Simulation summary

tungsten tetraboride [P63/mmc, hexagonal] / RPBE / E_f: -0.2 eV/atom
scandium(III) chloride [R-3, rhombohedral] / r2SCAN+D3 / lattice parameter a: 6.355 Å / lattice parameter c: 17.656 Å [lab value: a = 6.38, c = 17.78 Å (α-TiCl3 type, X-ray diffraction)]
half-Heusler CoZrSb / r2SCAN+D3 / mean atomic volume: 18 Å³ per atom
potassium tetracyanocadmate [Fd-3m, cubic] / vdW-DF-cx / lattice parameter a: 12.895 Å [lab value: a = 12.87 Å (H1_1 (spinel type), diffraction)]
chromium metal [Im-3m, cubic] / r2SCAN0 / C33: 216 GPa / C44: 101 GPa / C66: 101 GPa [lab value: C44 101 GPa (bcc, single crystal, 298 K)]
tetradymite-type Sb2Te2Se [R-3m] / GGA-PBEsol / longitudinal sound speed: 3.17 km/s / transverse elastic wave velocity: 1.87 km/s / Debye temperature: 192 K
FeSi-type manganese monosilicide / GGA-PBEsol / E_f: -0.5 eV/atom [lab value: formation enthalpy -14.48 kcal/mol (298 K)]
dimolybdenum trisulfide [P21/m, monoclinic] / PBE+D3 / lattice parameter a: 6.048 Å / lattice parameter b: 3.163 Å / lattice parameter c: 8.531 Å / angle between the a and c axes: 102.37 °
rock-salt europium(II) selenide [Fm-3m, cubic] / GGA-PBE / Eu spin moment: 6.79 μB [lab value: ordered moment 6.96 μB (NaCl type, for Eu, extrapolated to 0 K)]
Cr23C6 [Fm-3m] / vdW-DF3-opt2 / lattice parameter a: 10.484 Å [lab value: a = 10.63 Å (D8_4)]
V4KO10 [Cmcm, orthorhombic] / rVV10 (remark: in its own antiferromagnetic order) / total magnetic moment per atom: 0.0 μB/atom
gamma-Ni31Si12 / revPBE+D3 / lattice parameter a: 6.561 Å / lattice parameter c: 12.057 Å [lab value: a = 6.671 Å (trigonal P321, diffraction)]